Computed values

At the SevenNet-l3i5 (machine-learned potential) level, LaAuAs (P63/mmc, hexagonal) (remark: doubtful: it relaxed to a cell whose proportions differ from the given one's by over 8%) shows a bulk modulus B of 70 GPa.

According to r2SCAN, YSc2In2N5 (C2/m) has a volume of 12.6 Å³ per atom.

According to HSE06, Ca2CuO3 (Immm, orthorhombic) (+1.5% strain applied along the [001] axis) (remark: without LO-TO splitting) has an ω_max(Γ) of 670 cm-1. When unstrained Ca2CuO3 (Immm) is measured, the highest zone-centre phonon is 670 cm⁻¹ (powder, FTIR transmission).

According to r2SCAN, Y2CuGa (Fm-3m, cubic) has a ΔEf of -0.48 eV/atom.

According to HSE06, Tl2AgIrCl6 (P-3m1) has a ΔEf of -0.86 eV/atom.

At the LDA level, CaCo2SiGa (I4mm, tetragonal) shows a computed band gap Eg of 0.00 eV.

According to PBEsol, Cd4Zn3S6Se (R3m) has a bulk modulus B of 64 GPa.

According to r2SCAN, K2Na2Cd4Bi3As (I4mm, tetragonal) has a volumetric mass density of 5.812 g/cm^3, an average nearest-neighbor distance ⟨dNN⟩ of 3.079 angstrom, a length of lattice vector a of 6.703 angstrom, a c-axis lattice parameter of 16.22 angstrom, a Bi–neighbour distance averaged over the 4 closest atoms of 3.031 angstrom and an As–neighbour distance averaged over the 4 closest atoms of 2.833 angstrom.